DFT results

1. trigonal GaBNSb (P3m1, trigonal), at a pressure of 3 GPa: r2SCAN+rVV10 volume 14.8 Å³/atom
2. monoclinic Cd₅ZnS₂Te₄ (Cm, monoclinic): HSE06 hybrid DFT volume 30.7 Å³/atom
3. Sc6CrIr5 (Immm), at 3 GPa: r2SCAN meta-GGA volume 16.7 Å³/atom
4. tetragonal Ru₄Cu (I4/m, tetragonal): r2SCAN meta-GGA volume 13.3 Å³/atom
5. hexagonal LuNbN₂ (P6₃/mmc, hexagonal): optB88-vdW volume 11.9 Å³/atom
6. cubic Nb₄Mn₄Ru₄Al₃Ga (P-43m, cubic): PET-OMat-S (machine-learned potential) volume 14.3 Å³/atom
7. C8H10N2 (P21/c), at 6 GPa: rVV10 (remark: doubtful: the cell isn't fully relaxed) volume 7.0 Å³/atom; vs experimental value: C8H10N2 (P21/c) at ambient pressure: volume 9.35 Å³/atom (295 K, diffraction)
8. tetragonal MgZrNi₂ (P4/mmm, tetragonal), ordered, space group P4/mmm, 67% unlike pairs: DFT (PBEsol) volume 14.8 Å³/atom
9. Zr8In4Cd3Ga (I4/mmm), -1.5% uniaxial strain along [001]: PET-OMAD-S (machine-learned potential) volume 20.5 Å³/atom
10. IrPtNi2Al4 (I4mm), +3% uniaxial strain along [110]: r2SCAN meta-GGA volume 13.0 Å³/atom
11. rhombohedral BiSb₃S₃ (R-3m, rhombohedral): r2SCAN+D3(BJ) volume 27.0 Å³/atom
12. PtCuPTe2 (Cmc21), +2% biaxial strain in the (100) plane: PET-OMat-S (machine-learned potential) volume 22.5 Å³/atom